DFT results

Compound & Symmetry & System & Method & Result & experiment \\
\hline
VMoN₂ & P3̄m1, no. 164 & +1.5% biaxial strain in the (0001) plane & PBEsol & lattice constant a 2.821 Å; lattice constant c 5.404 Å; density 7.796 g/cm³; mean distance to the nearest neighbour 2.092 Å; shortest distance from V to its first shell of neighbours 2.067 Å; longest distance from V to its first shell of neighbours 2.067 Å & - \\
AgSbBr₄ & P3m1, no. 156 & - & PBE+D3(BJ) & theoretical band gap 1.13 eV & - \\
LaLuAl₂O₆ & R32, no. 155 & - & PBEsol & lowest optical phonon at the zone centre (negative if imaginary) -124.4 cm⁻¹; mean electronic relative permittivity 4.365; long-wavelength refractive index (mean over directions) 2.089; birefringence (extraordinary less ordinary index) -0.041 & - \\
ScInN₂ & P4/mmm, no. 123 & - & PBEsol & theoretical smallest direct gap 0.874 eV & - \\
W3MoO12 & Pmm2 & -2.4% biaxial strain in the (001) plane & PBE & longest distance from W to its first shell of neighbours 1.887 Å; strain normal to the (001) plane 4.058 % & - \\
Cu₂MnSn & Cmcm, no. 63 & -0.75% biaxial strain in the (100) plane & PBEsol & density of states within about 0.2 eV of the Fermi level 0.502 states/eV per atom; spin polarisation near the Fermi level -19.84 %; largest spin moment on one atom 3.118 μB; energy relative to the unstrained cell 1.196 meV/atom; mean in-plane stress, positive in tension -1.571 GPa & unstrained Cu2MnSn (Heusler, Fm-3m): ordered moment = 4.1 μB (for Mn) \\
Sb4SeS5 & P21/m & - & PBEsol & density 5.008 g/cm³; mean distance to the nearest neighbour 2.546 Å; lattice constant a 10.94 Å; lattice constant b 3.853 Å; lattice constant c 11.43 Å; β of the conventional cell 90.54 ° & - \\
silicon(IV) oxide (SiO₂) & C2, no. 5 & - & PBE0@PBE & theoretical smallest direct gap 8.308 eV & SiO2 (P42/mnm): optical gap = 8.75 eV (single crystal, 290 K, optical absorption threshold) \\